Simulation summary

* orthorhombic perovskite zinc metagermanate: GGA-PBEsol E − E(R3c) 18.46 meV atom⁻¹
* CdPbS2 [Cm]: GGA-PBEsol mean atomic volume 28.0 Å^3/atom
* Co2NiCu [Pmm2]: EAM (force field) mean atomic volume 11.3 Å^3/atom
* TaBe12 [I4/mmm]: GGA-PBEsol (remark: doubtful: the k-mesh, or the interpolation on it, may be too coarse) cell length a 7.308 angstrom, cell parameter along the c axis 4.199 angstrom; vs experiment: a = 7.322, c = 4.247 Å (ThMn12 type, X-ray diffraction)
* TaTiC2 [Pmmn], +2.4% strain applied along the [100] axis: GGA-PBEsol mean atomic volume 10.6 Å^3/atom
* Al6Ni4HfBa [P6/mmm], (0001) in-plane biaxial strain of +2.4%: GGA-PBEsol DOS near EF (about ±0.4 eV) 0.638 states/eV per atom, ΔE vs. the undeformed cell 9.872 meV atom⁻¹, mean in-plane stress σ∥ (positive = tensile) 3.596 GPa
* CdI2-type titanium ditelluride, ε_biax = +3% in the (0001) plane, all other strains zero: PBE+D3(BJ) (remark: without LO-TO splitting) highest phonon wavenumber at q = 0 (without LO–TO splitting) 263 cm-1
* NiCdCu3Se4 [P-43m]: GGA-PBE (remark: doubtful) mean atomic volume 21.7 Å^3/atom
* HgCdMgTe3 [P3m1]: PBEsol+D3(BJ) ΘD (elastic) 150.8 K
* ordered Si0.5Sn0.5 [Cm]: LAK (remark: doubtful) DOS near EF (about ±0.2 eV) 0.018 states/eV per atom
* ordered Ge0.75Si0.25 [P-3m1], (11-20) in-plane biaxial strain of -1%: Tersoff (force field) (remark: without LO-TO splitting) highest phonon wavenumber at q = 0 (without LO–TO splitting) 439 cm-1
* ordered SrHf0.5Zr0.5O3 [Amm2]: SevenNet-l3i5 (machine-learned potential) ΔEf -3.28 eV per atom
* ordered GeSe0.5Te0.5 [R-3m]: HSE06@PBE calculated VBM–CBM gap 0.62 eV
* ordered Sn0.2Si0.8C [R3m]: GGA-PBE me* 0.34 m_e
* OsNbO4 [Cmmm], +2% strain applied along the [100] axis: SCAN DOS near EF (about ±0.2 eV) 0.426 states/eV per atom
* BiK2SbO6 [R3], (10-10) in-plane biaxial strain of -3%: GGA-PBEsol ΔE vs. the undeformed cell 9.674 meV atom⁻¹, mean in-plane stress σ∥ (positive = tensile) -3.174 GPa
* Ca2FeAlO5 [Ima2]: PBE+U magnetic moment 0.00 μB/atom
* double perovskite Cs2AgInF6 [Fm-3m], +1.5% uniaxial strain along [001]: r²SCAN me* 0.45 m_e
* MgCu3O4 [P3m1]: LDA mean atomic volume 10.9 Å^3/atom
* Zn3CdB [P6/mmm], P = 6 GPa: PET-MAD-S 1.6 (machine-learned potential) mean atomic volume 13.6 Å^3/atom
* WTi3C4 [R-3m], +2% biaxial strain in the (0001) plane: GGA-PBEsol strain along the (0001) plane normal -1.260 %
* ScCu2InO4 [C2/m], -2% biaxial strain in the (001) plane: LDA longest In–X distance (X = first-shell neighbor) 2.184 angstrom, strain along the (001) plane normal 2.355 %
* cubic SRO: LDA (remark: doubtful) magnetic moment 0.21 μB/atom; vs experiment: SrRuO3 (orthorhombic perovskite, Pnma): saturation moment per atom 0.32 μB (single crystal, magnetization)
* ordered Si0.5Ge0.5 [Pmma]: LDA mean atomic volume 20.9 Å^3/atom